{"compound": "CuNi", "space_group": "Pm-3m, No. 221", "method": "DFT (PBE)", "volume [Å³/atom]": 11.4}
{"compound": "Ga2NP", "space_group": "Pm, No. 6", "method": "DFT (r2SCAN)", "volume [Å³/atom]": 15.8}
{"compound": "Al3NiRhPt", "space_group": "P3m1, No. 156", "method": "LAK", "volume [Å³/atom]": 13.5}
{"compound": "Zn2MgTe3", "space_group": "P3m1, No. 156", "method": "PET-OMat-S (machine-learned potential)", "volume [Å³/atom]": 31.2}
{"compound": "ordered ZrBr1.5Cl2.5", "space_group": "P1, No. 1", "system": "(001) biaxial strain, ε = -2%", "method": "PBE+D3(BJ)", "volume [Å³/atom]": 28.9}
{"compound": "NbBiPb2O6", "space_group": "Pmm2, No. 25", "method": "MACE-MPA-0 (machine-learned potential)", "volume [Å³/atom]": 18.0}
{"compound": "TlLuPI", "space_group": "R3m, No. 160", "system": "(0001) biaxial strain, ε = -3.6%", "method": "PBE+D3(BJ)", "volume [Å³/atom]": 28.6}
{"compound": "BiSb3SeTe5", "space_group": "Cm, No. 8", "method": "MACE-MPA-0+D3(BJ) (machine-learned potential)", "volume [Å³/atom]": 30.4}
{"compound": "beta-Ta", "space_group": "P42/mnm", "system": "-1% biaxial strain in the (001) plane", "method": "SevenNet-0 (machine-learned potential)", "volume [Å³/atom]": 18.6, "experimental value": "unstrained Ta (P-421m): volume 18.44 Å³/atom (295 K, diffraction)"}
{"compound": "half-Heusler AuLiSb", "system": "uniaxially strained by +1.5% along [110]", "method": "DFT (PBE)", "volume [Å³/atom]": 22.2}
{"compound": "CuPt-ordered Ga2AsSb", "space_group": "R3m", "system": "at 6 GPa", "method": "PET-OMat-S (machine-learned potential)", "volume [Å³/atom]": 24.5}
{"compound": "B1 niobium(IV) carbide", "method": "revPBE", "volume [Å³/atom]": 11.4, "experimental value": "volume 11.16 Å³/atom (diffraction)"}
{"compound": "MoReO6", "space_group": "P4/mmm, No. 123", "system": "(001) biaxial strain, ε = -2%", "method": "DFT (PBEsol)", "volume [Å³/atom]": 13.0}
{"compound": "Ti2CdPb", "space_group": "Pmmm", "system": "+1.5% biaxial strain in the (001) plane", "method": "PET-OMAD-S (machine-learned potential)", "volume [Å³/atom]": 19.3}
{"compound": "PbMgFeH6", "space_group": "F-43m", "system": "at 8 GPa", "method": "revPBE", "volume [Å³/atom]": 8.7}
{"compound": "ZrHfO4", "space_group": "P-4m2", "system": "+1% biaxial strain in the (001) plane", "method": "DFT (PBEsol)", "volume [Å³/atom]": 11.1}
{"compound": "GaCuSSe", "space_group": "Pmm2, No. 25", "method": "DFT (PBE)", "volume [Å³/atom]": 21.1}
{"compound": "ordered Si0.5Sn0.5", "space_group": "I-4m2, No. 119", "method": "PET-OMAD-S (machine-learned potential)", "volume [Å³/atom]": 26.6}
{"compound": "BiRbO2", "space_group": "C2/c, No. 15", "method": "PET-OMAD-S (machine-learned potential)", "volume [Å³/atom]": 21.0}
{"compound": "Fe3Mn", "space_group": "P4/mmm, No. 123", "method": "DFT (PBEsol)", "volume [Å³/atom]": 10.8}
{"compound": "In2SSe2", "space_group": "P3m1, No. 156", "system": "at p = 6 GPa", "method": "PBE+D3(BJ)", "volume [Å³/atom]": 21.8}
{"compound": "CuZr", "space_group": "Pm-3m, No. 221", "system": "(001) biaxial strain, ε = +1.5%", "method": "DFT (PBE)", "volume [Å³/atom]": 17.5}
{"compound": "ordered Sn0.5Si0.5O2", "space_group": "C222_1, No. 20", "system": "(001) biaxial strain, ε = -1%", "method": "PET-MAD-S 1.6 (machine-learned potential)", "volume [Å³/atom]": 16.0}
{"compound": "MoWP3N", "space_group": "Cm, No. 8", "method": "BLYP", "volume [Å³/atom]": 14.3}
{"compound": "ordered Ge0.125Si0.875", "space_group": "Pm, No. 6", "system": "uniaxially strained by +2.4% along [001]", "method": "DFT (r2SCAN)", "volume [Å³/atom]": 20.7}
{"compound": "InC", "space_group": "P63mc", "method": "DFT (PBEsol)", "volume [Å³/atom]": 16.6}
{"compound": "SmPtSi3", "space_group": "I4mm", "system": "-1% biaxial strain in the (001) plane", "method": "DFT (PBE)", "volume [Å³/atom]": 17.8}
{"compound": "cubic BaTiO3", "space_group": "Pm-3m", "system": "+0.75% biaxial strain in the (110) plane", "method": "DFT (PBEsol)", "volume [Å³/atom]": 12.8, "experimental value": "unstrained BaTiO3 (Pm-3m): volume 12.86 Å³/atom (diffraction)"}
{"compound": "BaSrZr2O6", "space_group": "Fm-3m", "system": "at 16 GPa", "method": "rigid-ion Morse (force field)", "volume [Å³/atom]": 13.6}
{"compound": "NbW", "space_group": "I41/amd", "system": "-2% biaxial strain in the (110) plane", "method": "DFT (PBE)", "volume [Å³/atom]": 16.6}
{"compound": "MnRuAs", "space_group": "P-62m", "system": "-1% biaxial strain in the (0001) plane", "method": "DFT (PBE)", "volume [Å³/atom]": 14.7, "experimental value": "unstrained MnRuAs (P-62m): volume 14.76 Å³/atom (diffraction)"}
{"compound": "Hf2NbTi3C6", "space_group": "C2/m", "system": "-1.2% biaxial strain in the (001) plane", "method": "DFT (r2SCAN)", "volume [Å³/atom]": 10.9}